First-principles data

Crystal & Space group & Case & Theory & Remark & Energy of formation [eV per atom] & expt. \\
\hline
PbZnO$_2$ & P4mm & - & GGA-PBE & doubtful: it includes the strain energy of another functional's geometry & -1.03 & - \\
BiLiTe$_2$ & R3m & - & GGA-PBE & - & -0.39 & - \\
wurtzite Si$_{0.5}$Ge$_{0.5}$ & - & - & optB88-vdW & doubtful: it includes the strain energy of another functional's geometry & 0.07 & - \\
ordered Si$_{0.5}$Ge$_{2.5}$N$_4$ & Pm & - & PET-MAD-S 1.6 (machine-learned potential) & - & -0.37 & - \\
MgCdScGa3O8 & R3m & - & GGA-PBEsol & - & -2.25 & - \\
AlGaAs2 & Cm & Cm order with 56% unlike pairs & PBEsol+D3(BJ) & doubtful: it includes the strain energy of another functional's geometry & -0.32 & - \\
ordered WS$_{0.75}$Te$_{1.25}$ & Pm & - & PET-OMat-S (machine-learned potential) & doubtful: it includes the strain energy of another functional's geometry & -0.26 & - \\
Ta3Mo2CrN6 & P3m1 & - & r2SCAN meta-GGA & doubtful: it includes the strain energy of another functional's geometry & -0.77 & - \\
Al$_5$Ta & P6$_3$22 & - & GGA-PBEsol & - & -0.16 & - \\
ordered Ta$_{0.6}$Nb$_{0.4}$C & C2/m & - & SevenNet-0 (machine-learned potential) & - & -0.60 & - \\
CoAgOS & R3m & - & GGA-PBE & - & -0.35 & - \\
Pt$_2$CoFeB$_4$ & Pm & - & r2SCAN meta-GGA & doubtful: it includes the strain energy of another functional's geometry & -0.08 & - \\
TiCuLa$_2$Se$_6$ & Fm$\bar{3}$m & - & GGA-PBEsol & - & -1.09 & - \\
NbReTe4 & P-6m2 & - & GGA-PBE & doubtful: it includes the strain energy of another functional's geometry & -0.07 & - \\
TeSe$_3$ & Fmmm & - & DFT-LDA & doubtful: it includes the strain energy of another functional's geometry & 0.10 & - \\
SiO$_2$ & Imma & - & DFT-LDA & doubtful: it includes the strain energy of another functional's geometry & -2.96 & SiO2 (α quartz, P3121): formation enthalpy -911 kJ/mol (298.15 K) \\
wurtzite ZnS & P63mc & started as wurtzite & r2SCAN meta-GGA & - & -0.98 & ZnS (F-43m): formation enthalpy -206.1 kJ/mol \\
Zr$_2$HfN$_3$ & C2/m & chemically ordered, C2/m & SevenNet-l3i5 (machine-learned potential) & - & -1.75 & - \\
ordered Cd$_{0.5}$Mg$_{0.5}$Te & P$\bar{4}$m2 & - & GGA-PBE & - & -0.67 & - \\
AlInCu$_2$Pt$_2$ & P$\bar{6}$m2 & - & DFT-LDA & doubtful: it includes the strain energy of another functional's geometry & -0.37 & - \\
Ni$_2$MnSb & P6$_3$/mmc & - & DFT-LDA & doubtful: it includes the strain energy of another functional's geometry & 0.02 & - \\
Pb$_2$CGe & Pm & - & GGA-PBE & doubtful: it includes the strain energy of another functional's geometry & 0.61 & - \\
InPt$_2$Sb & Pmn2$_1$ & - & GGA-PBEsol & - & -0.43 & - \\
CaZn3O4 & P3m1 & - & LAK & doubtful: it includes the strain energy of another functional's geometry & -2.04 & - \\
Ga$_3$NSb$_2$ & P3m1 & - & PET-MAD-S 1.6 (machine-learned potential) & - & 0.11 & - \\
Mo$_5$TaN$_6$ & P$\bar{6}$m2 & - & PET-OMat-S (machine-learned potential) & - & -0.52 & - \\
WSeTe & - & sheet & GGA-PBE & - & -0.28 & - \\
Ag$_2$Mg & Fd$\bar{3}$m & - & rVV10 & - & -0.06 & - \\
In$_2$ScYO$_6$ & R3 & - & MACE-MPA-0 (machine-learned potential) & - & -2.68 & - \\
NbHfN$_2$ & P$\bar{6}$m2 & - & rSCAN & - & -1.64 & - \\
ordered InSe$_{0.5}$S$_{0.5}$ & P$\bar{6}$m2 & - & DFT-LDA & - & -0.59 & - \\
Pt3ZnO4 & Pm-3n & - & GGA-PBE & - & -0.41 & - \\